Computed values

r2SCAN+D3 gives BaNd₂ZnO₅ (I4/mcm, #140) a static dielectric constant of 23.0. In experiments on BaNd2ZnO5 (I4/mcm), the static permittivity is 22.6 (ceramic, at 8.9 GHz). revPBE+D3 predicts that hambergite (Be₂(BO₃)(OH)) has a static dielectric constant of 4.9. r2SCAN+rVV10 predicts that barium pentatitanate (P2₁/c, #14) has a static dielectric constant of 45.0. Experimentally, it has a static permittivity of 42 (monoclinic, ceramic, microwave frequency). hybrid DFT (HSE06) gives alpha-stannous sulfide (Pnma, #62) a static dielectric constant of 25.6. As measured, it has a static permittivity of 32 (orthorhombic, distorted NaCl). DFT-PBEsol gives olivine-type beryllium aluminium oxide a static dielectric constant of 9.1. In experiments on it, the static permittivity is 8.93 (chrysoberyl). HSEsol predicts that monoclinic magnesium wolframate has a static dielectric constant of 12.9. In experiments on it, the static permittivity is 18 (298 K, eps22 component, 5-500 kHz). DFT (r2SCAN) predicts that zinc-blende BP (F-43m) has a static dielectric constant of 8.8. In experiments on BP (F-43m), the static permittivity is 11. r2SCAN+rVV10, with HSE06's ε∞ predicts that barium nickel tantalate (P-3m1, #164) has a static dielectric constant of 23.6. Measurements on Ba3NiTa2O9 (P-3m1) find a static permittivity of 23 (ceramic, at 7 GHz). r2SCAN+D4 gives wolframite-type zinc tungsten oxide a static dielectric constant of 17.4. In the lab, it shows a static permittivity of 16.6. DFT-PBEsol predicts that CdCl2-type cobalt dichloride has a static dielectric constant of 12.6. r2SCANh predicts that wurtzite beryllium monoxide (P6₃mc, #186) has a static dielectric constant of 6.9. As measured, BeO (P63mc) has a static permittivity of 6.5 (298 K). r2SCAN+rVV10 predicts that trirutile magnesium ditantalate has a static dielectric constant of 30.3. In experiments on it, the static permittivity is 30.5 (powder, microwave dielectric measurement). B3LYP gives barium zinc tungstate (Fm-3m, #225) a static dielectric constant of 48.0. In the lab, Ba2ZnWO6 (Fm-3m) shows a static permittivity of 28.1 (ceramic, at 8 GHz, sintered at 1340 C). DFT-PBE predicts that LiBa₄Ta₃O₁₂ (P6₃mc, #186) has a static dielectric constant of 49.2. As measured, LiBa4Ta3O12 (8H) has a static permittivity of 28 (polycrystal, 298 K). revPBE+D3 predicts that erbium ferrite (Pnma, #62) has a static dielectric constant of 46.4. DFT (r2SCAN) gives Ca2AlNbO6 (P21/c) a static dielectric constant of 23.4. Experiment gives it a static permittivity of 27 (ceramic, at 7.02 GHz). HSEsol predicts that gadolinium orthoaluminate perovskite (Pnma, #62) has a static dielectric constant of 17.8. Measurements on GdAlO3 (Pnma) find a static permittivity of 14.7 (orthorhombic perovskite, ceramic, 298 K, microwave (X-band), sintered up to 97% dense, post-resonator method). DFT-PBE gives bismuth zinc oxyborate (Pba2, #32) a static dielectric constant of 22.4. In the lab, it shows a static permittivity of 36.8 (orthorhombic, single crystal, 298 K, component eps11, constant stress). PBE+D3 gives Sr3Ga3TaSi2O14 (P321) a static dielectric constant of 15.3. As measured, it has a static permittivity of 11.8 (langasite type, single crystal, along a, 298 K). DFT-PBE predicts that rhombohedral neodymium aluminum oxide has a static dielectric constant of 27.3. Experimentally, NdAlO3 (R-3c) has a static permittivity of 22.5. PBE+D3 predicts that hexagonal perovskite Ba₅Ta₄O₁₅ has a static dielectric constant of 42.0. Experiment gives it a static permittivity of 30.2 (powder, microwave dielectric resonator). r2SCANh gives HgIn2Te4 (I-42m) a static dielectric constant of 13.4. As measured, HgIn2Te4 (I-42m) has a static permittivity of 9.64 (defect stannite, single crystal, along c, 300 K, infrared reflectivity). DFT-PBE gives NaCl-type rubidium bromide a static dielectric constant of 5.7. Experimentally, it has a static permittivity of 5 (rock salt). PBE+D3 predicts that BaFeF₄ (Cmc2₁, #36) has a static dielectric constant of 12.8. BLYP gives rocksalt barium monosulfide a static dielectric constant of 15.7. When BaS (Fm-3m) is measured, the static permittivity is 11.3. revPBE+D3 predicts that Cs₂W₃O₉(TeO₃) (P6₃, #173) has a static dielectric constant of 20.9. r2SCAN+D3 predicts that monoclinic gallia has a static dielectric constant of 10.8. Experiment gives Ga2O3 (C2/m) a static permittivity of 10 (approximate). revPBE+D3 gives double perovskite Ca₂AlTaO₆ a static dielectric constant of 21.6. As measured, Ca(Al0.5Ta0.5)O3 (alloy, perovskite, P21/c) has a static permittivity of 20 (ceramic, microwave frequency). r2SCAN0 gives spinel zinc gallium oxide a static dielectric constant of 9.8. In the lab, it shows a static permittivity of 9.8 (spinel, ceramic). RPBE predicts that NaClO3 (P213) has a static dielectric constant of 6.6. Experiment gives it a static permittivity of 5.76 (single crystal, constant stress). DFT-PBE gives cubic cadmium thioindate a static dielectric constant of 14.3. When it is measured, the static permittivity is 17. revPBE gives alpha-germanium(II) selenide (Pnma, #62) (remark: it relaxed far from the starting structure) a static dielectric constant of 11.0.